First-principles data

According to DFT-PBEsol, a (1 0 0)-oriented ordered W0.5Mo0.5Si2 surface (C2/m) (8.1 Å thin film) has a surface energy γ of 2.58 J/m².

At the DFT-PBE level, a (1 0 0)-oriented NiFeB2 surface (Pmn2_1) (6.1 Å thin film) (remark: doubtful) shows an average nearest-neighbour interatomic distance of 1.927 Å, a slab thickness between the outermost nuclei of 4.661 Å and a minimum interatomic distance of 1.787 Å.

According to revPBE+D3(BJ), ordered In0.5Al0.5S0.25Se0.75 (P3m1) has a theoretical band gap of 1.09 eV.

According to HSEsol, the neutral O vacancy in Sn3MgO4 (I4mm) (simulation box of 32 atoms) has a theoretical widest DOS gap near the Fermi level E_F of 0.894 eV and a theoretical energy gap between occupied and unoccupied states of 0.894 eV.

At the DFT-PBE level, Cu substituting for Pt in Pt (Fm-3m) (1 in 27) shows an a of 3.954 Å, a mean distance between the dopant and its 12 nearest neighbours of 2.763 Å and a volumetric strain based on volume per atom of -0.744 %.

According to LAK, a (10-10)-oriented hexagonal-diamond Ge surface (P6_3/mmc) (H-passivated thin film, t = 13.8 Å) has an E_vac − E_VBM of 4.36 eV.

At the PET-OMAD-S (machine-learned potential) level, ZnCuS2 (P-4m2) shows an E_f of -0.47 eV/atom.

At the PBE0@PBE level, a (11-20)-oriented wurtzite AlP surface (11.7 Å thin film) shows a conduction band minimum below the vacuum level of 3.34 eV.

According to HSE06@PBE, a (1 1 0)-oriented GaAs surface (16.3 Å thin film) has a theoretical band gap of 1.31 eV. As measured, bulk GaAs (zincblende, F-43m) has a band gap of 1.42 eV (300 K, spectroscopic ellipsometry).

According to SCAN, a (11-20)-oriented ordered AlAs0.5Sb0.5 surface (R3m) (6.3 Å thin film) has an E_vac − E_VBM of 5.27 eV.

At the DFT-PBEsol level, the (110) surface of RuNiAgAl2 (I4mm) (8.4 Å film) shows a DOS within ~0.2 eV of E_F of 0.459 states/eV per atom.

According to DFT-PBE, a (1 0 0)-oriented anti-rutile Ti2N surface (14.9 Å thin film) has a surface energy γ of 2.80 J/m².

According to Stillinger-Weber (force field), ordered Zn0.5Cd0.25Hg0.25S (P-42m) has a S-wave velocity of the polycrystalline material of 2.274 km s⁻¹ and a Debye temperature from elastic constants of 270.2 K.

According to DFT-PBE, a (1 0 0)-oriented Sn2NiPd surface (Pmn2_1) (3.9 Å thin film) has a work function φ of 4.39 eV.

According to LDA+SOC, a sheet of ZrTe2 (P-3m1) (3-layer) has a work function φ of 5.08 eV.

According to DFT-PBE, a (0 0 1)-oriented tetragonal rutile VO2 surface (7.1 Å thin film) has a surface energy γ of 1.23 J/m².